First-principles data

Formula & Symmetry & Functional & r2SCAN band gap without spin-orbit coupling [eV] & observed \\
\hline
potassium aluminum molybdate (KAlMo$_2$O$_8$) & P$\bar{3}$m1 & DFT (r2SCAN) & 4.36 & - \\
Bi1 Sb3 Te6 & R3m & DFT (r2SCAN) & 0.40 & Bi1 Sb3 Te6 (alloy, R-3m): band gap = 0.17 eV (FTIR absorption edge) \\
C$_{16}$H$_{12}$Cd$_3$N$_2$O$_{16}$ & P$\bar{1}$ & DFT (r2SCAN) & 2.94 & - \\
Al2 Bi1 In1 S6 & C2/c & DFT (r2SCAN) & 1.76 & - \\
CuC$_6$N$_2$H$_4$SCl & Ima2 & DFT (r2SCAN) & 0.82 & - \\
IrI4 & C2/m & DFT (r2SCAN) & 1.47 & - \\
Pb2 Se5 & P1 & DFT (r2SCAN) & 0.29 & - \\
mercury telluride (HgTe) & P3$_2$21 & DFT (r2SCAN) & 0.70 & HgTe (phase not stated): band gap = 0.0 eV (zero-gap material) \\
Ca2Mg2As3 & C2/m & DFT (r2SCAN) & 0.74 & - \\
C$_{10}$H$_5$Cl$_2$NO$_2$ & P$\bar{1}$ & DFT (r2SCAN) & 2.96 & - \\
Ce1 Cl2 Cs2 I4 & C2/m & DFT (r2SCAN) & 0.97 & - \\
Al3 As2 Cu1 Se2 & P$\bar{4}$m2 & DFT (r2SCAN) & 1.39 & - \\
Mg3(PO4)2·22H2O & P-1 & DFT (r2SCAN) & 5.62 & - \\
Al1 B1 O4 Sr1 & Pccn & DFT (r2SCAN) & 4.96 & - \\
Ba2MgSnSe5 & Cmc21 & DFT (r2SCAN) & 0.30 & - \\
C$_{18}$H$_{18}$N$_2$O$_6$ & P$\bar{1}$ & DFT (r2SCAN) & 2.79 & - \\